With PET-OMat-S (machine-learned potential), we obtain for trigonal ordered Sc<sub>0.5</sub>In<sub>0.5</sub>N in P3m1 (remark: without LO-TO splitting) a top optical phonon of 557 cm-1.
With PBEsol, we obtain for rhombohedral LaAlO3 in R-3c (at 8 GPa) (remark: without LO-TO splitting) a top optical phonon of 800 cm-1.
Calculations on CuAl3 in R-3m with PBEsol (remark: without LO-TO splitting) yield a top optical phonon of 331 cm-1.
Calculations on zinc-blende BP in F-43m (-1% uniaxial strain along [111]) with PBEsol (remark: without LO-TO splitting) yield a top optical phonon of 826 cm-1. Experimentally, unstrained BP (zinc blende, F-43m) has a highest zone-centre phonon of 794 cm⁻¹ (300 K, Raman scattering).
Calculations on α-CsCl in Pm-3m (at 3 gigapascals) with PET-OMAD-S (machine-learned potential) (remark: without LO-TO splitting) yield a top optical phonon of 129 cm-1. In the lab, CsCl (Pm-3m) shows a highest zone-centre phonon of 101 cm⁻¹ (film, far-infrared transmission).
With r2SCAN, we obtain for W2GeSi in P-6m2 (remark: without LO-TO splitting) a top optical phonon of 431 cm-1.
With PET-OMAD-S (machine-learned potential), we obtain for anti-CdCl2-type Cs<sub>2</sub>O (at 3 gigapascals) (remark: without LO-TO splitting) a top optical phonon of 293 cm-1.
With PBEsol, we obtain for cooperite (PtS) (at 2.5 gigapascals) (remark: without LO-TO splitting) a top optical phonon of 488 cm-1.
With r2SCAN, we obtain for L11 PtCu in R-3m (remark: without LO-TO splitting) a top optical phonon of 241 cm-1.
With PBE, we obtain for perovskite KMgF3 in Pm-3m (remark: without LO-TO splitting) a top optical phonon of 428 cm-1. In experiments on it, the highest zone-centre phonon is 456.7 cm⁻¹ (single crystal, infrared reflectivity at room temperature).
With PET-OMAD-S (machine-learned potential), we obtain for tetragonal CaNi<sub>2</sub>Si<sub>2</sub> in I4/mmm (remark: without LO-TO splitting) a top optical phonon of 357 cm-1.
With PBEsol, we obtain for Heusler LiNi<sub>2</sub>Sn (remark: without LO-TO splitting) a top optical phonon of 411 cm-1.